DFT results

hexagonal TiMoN2 (P63/mmc), 8 GPa
functional: SevenNet-l3i5 (machine-learned potential)
remark: without LO-TO splitting
highest phonon wavenumber at q = 0 (without LO–TO splitting): 605 1/cm

GaSb3N4 (P-43m)
functional: DFT-LDA
remark: without LO-TO splitting
highest phonon wavenumber at q = 0 (without LO–TO splitting): 455 1/cm

Bi2Se2Te, sheet, +1.6% biaxial strain in its plane
functional: DFT-LDA
remark: without LO-TO splitting
highest phonon wavenumber at q = 0 (without LO–TO splitting): 167 1/cm

rhombohedral ordered ScGa0.5Al0.5O3 (R3)
functional: DFT (PBEsol)
remark: without LO-TO splitting
highest phonon wavenumber at q = 0 (without LO–TO splitting): 665 1/cm

hexagonal Ge3Sb4 (P63/m)
functional: r2SCAN meta-GGA
remark: without LO-TO splitting
highest phonon wavenumber at q = 0 (without LO–TO splitting): 222 1/cm

Ga4PAs3 (Pmm2)
functional: GFN1-xTB (tight binding)
remark: without LO-TO splitting
highest phonon wavenumber at q = 0 (without LO–TO splitting): 304 1/cm

chalcopyrite ZnSnAs2
functional: r2SCAN meta-GGA
remark: without LO-TO splitting
highest phonon wavenumber at q = 0 (without LO–TO splitting): 237 1/cm

tetragonal NaScTe2 (I4/mcm)
functional: MACE-MPA-0 (machine-learned potential)
remark: without LO-TO splitting
highest phonon wavenumber at q = 0 (without LO–TO splitting): 269 1/cm

4H-Cu (P63/mmc)
functional: EAM (force field)
remark: without LO-TO splitting
highest phonon wavenumber at q = 0 (without LO–TO splitting): 269 1/cm

monoclinic ordered Sn0.25Si1.25Ge0.5C (Cm)
functional: SevenNet-l3i5 (machine-learned potential)
remark: without LO-TO splitting
highest phonon wavenumber at q = 0 (without LO–TO splitting): 718 1/cm

Mg2TiSiO6 (Cm)
functional: SevenNet-l3i5 (machine-learned potential)
remark: without LO-TO splitting
highest phonon wavenumber at q = 0 (without LO–TO splitting): 953 1/cm

RhO2, sheet, -2% biaxial strain in its plane
functional: DFT (PBEsol)
remark: without LO-TO splitting
highest phonon wavenumber at q = 0 (without LO–TO splitting): 582 1/cm

Be2Ge (Fm-3m)
functional: r2SCAN meta-GGA
remark: without LO-TO splitting
highest phonon wavenumber at q = 0 (without LO–TO splitting): 376 1/cm

ScAlN2 (P3m1), at 5 GPa
functional: DFT (PBEsol)
remark: without LO-TO splitting
highest phonon wavenumber at q = 0 (without LO–TO splitting): 669 1/cm

tetragonal LuAgS2 (I41/amd)
functional: DFT (PBEsol)
remark: without LO-TO splitting
highest phonon wavenumber at q = 0 (without LO–TO splitting): 297 1/cm

CuPt-ordered In0.5Ga0.5P (R3m)
functional: revPBE+D3(BJ)
remark: without LO-TO splitting
highest phonon wavenumber at q = 0 (without LO–TO splitting): 364 1/cm
expt.: In0.5Ga0.5P (alloy, F-43m): highest zone-centre phonon = 372 cm⁻¹ (infrared transmission)

purple gold (AuAl2), [111] axis strained uniaxially by -1%
functional: DFT (PBEsol)
remark: without LO-TO splitting
highest phonon wavenumber at q = 0 (without LO–TO splitting): 268 1/cm

MoSi2-type Au2Al (I4/mmm), [001] axis strained uniaxially by -3%
functional: r2SCAN meta-GGA
remark: without LO-TO splitting
highest phonon wavenumber at q = 0 (without LO–TO splitting): 192 1/cm

2H-MoTe2 (P63/mmc), 1 GPa
functional: rev-vdW-DF2
remark: without LO-TO splitting
highest phonon wavenumber at q = 0 (without LO–TO splitting): 287 1/cm
expt.: MoTe2 (P63/mmc) at ambient pressure: highest zone-centre phonon = 290 cm⁻¹ (micro-Raman)

Sn2RuTaO6 (Pmm2)
functional: MACE-MPA-0 (machine-learned potential)
remark: without LO-TO splitting
highest phonon wavenumber at q = 0 (without LO–TO splitting): 586 1/cm

rhombohedral Fe6TeSe5 (R32)
functional: MACE-MPA-0 (machine-learned potential)
remark: doubtful: it relaxed to a cell whose proportions differ from the given one's by over 8%; without LO-TO splitting
highest phonon wavenumber at q = 0 (without LO–TO splitting): 217 1/cm

trigonal Te, [1-100] axis strained uniaxially by -4.5%
functional: PET-OMat-S+D3(BJ) (machine-learned potential)
remark: without LO-TO splitting
highest phonon wavenumber at q = 0 (without LO–TO splitting): 136 1/cm
expt.: unstrained Te (P3221): highest zone-centre phonon = 141 cm⁻¹ (Raman at room temperature)

InGa3N3As (Amm2)
functional: GFN1-xTB (tight binding)
remark: without LO-TO splitting
highest phonon wavenumber at q = 0 (without LO–TO splitting): 449 1/cm

wurtzite ZnSe (P63mc)
functional: DFT (PBEsol)
remark: without LO-TO splitting
highest phonon wavenumber at q = 0 (without LO–TO splitting): 215 1/cm
expt.: ZnSe (zinc blende, F-43m): highest zone-centre phonon = 205 cm⁻¹ (powder, 300 K, Raman scattering)

Cs2CuInI6 (Fm-3m)
functional: DFT (PBE)
remark: without LO-TO splitting
highest phonon wavenumber at q = 0 (without LO–TO splitting): 111 1/cm

1T-TaS2 (P-3m1), +1% uniaxial strain along [1-100], other dimensions held
functional: DFT-LDA
remark: without LO-TO splitting
highest phonon wavenumber at q = 0 (without LO–TO splitting): 380 1/cm
expt.: unstrained TaS2 (2H, P63/mmc): highest zone-centre phonon = 404 cm⁻¹ (single crystal, 300 K, Raman spectroscopy)

trigonal Ca2BiCl (P3m1)
functional: PET-MAD-S 1.6 (machine-learned potential)
remark: without LO-TO splitting
highest phonon wavenumber at q = 0 (without LO–TO splitting): 233 1/cm

hexagonal LiH (P63/mmc)
functional: vdW-DF
remark: without LO-TO splitting
highest phonon wavenumber at q = 0 (without LO–TO splitting): 1004 1/cm
expt.: LiH (Fm-3m): highest zone-centre phonon = 592.4 cm⁻¹

gray selenium (Se), 2 GPa
functional: PBE+D3(BJ)
remark: without LO-TO splitting
highest phonon wavenumber at q = 0 (without LO–TO splitting): 201 1/cm
expt.: Se (chain-structured selenium, P3121) at ambient pressure: highest zone-centre phonon = 236 cm⁻¹ (powder, Raman spectroscopy)

rhombohedral Li2NbAsO6 (R3)
functional: SevenNet-l3i5 (machine-learned potential)
remark: without LO-TO splitting
highest phonon wavenumber at q = 0 (without LO–TO splitting): 717 1/cm

orthorhombic MoAg (Cmmm), [001] axis strained uniaxially by +1%
functional: PET-OMAD-S (machine-learned potential)
remark: without LO-TO splitting
highest phonon wavenumber at q = 0 (without LO–TO splitting): 207 1/cm

orthorhombic PbHgO2 (Pmma)
functional: vdW-DF-cx
remark: doubtful: it relaxed to a cell whose proportions differ from the given one's by over 8%; without LO-TO splitting
highest phonon wavenumber at q = 0 (without LO–TO splitting): 217 1/cm